First-principles data

Cs2VI3F (Immm), +3% uniaxial strain along [010], other dimensions held by PBEsol (remark: without LO-TO splitting) -> ω_max(Γ) 275 1/cm
1T-PtTe2, (0001) in-plane biaxial strain of -2.4%, no out-of-plane cell relaxation by HSE06 (remark: without LO-TO splitting) -> ω_max(Γ) 188 1/cm
ordered Ga0.4In0.6N (R3m, no. 160) by MACE-MPA-0 (machine-learned potential) (remark: without LO-TO splitting) -> ω_max(Γ) 648 1/cm
Pb6S2Se3Te (P2/m, no. 10) by PBEsol (remark: without LO-TO splitting) -> ω_max(Γ) 205 1/cm
RbAgSnCl6 (P312, no. 149), constrained to the CsAgSnCl6 lattice by PET-OMat-S (machine-learned potential) (remark: without LO-TO splitting) -> ω_max(Γ) 269 1/cm
ordered Hg0.75Zn0.25Se (I-42m, no. 121) by PBEsol (remark: without LO-TO splitting) -> ω_max(Γ) 204 1/cm
CoPdNi2N (P4/mmm, no. 123) by r2SCAN (remark: without LO-TO splitting) -> ω_max(Γ) 627 1/cm
3R-MoSe2 (R3m, no. 160) by GFN1-xTB (tight binding) (remark: doubtful: it relaxed to a cell whose proportions differ from the given one's by over 8%; without LO-TO splitting) -> ω_max(Γ) 290 1/cm [measured: MoSe2 (bilayer, P63/mmc): highest zone-centre phonon 354 cm⁻¹ (few layers, 2 layers, 4 K, near-resonant Raman)]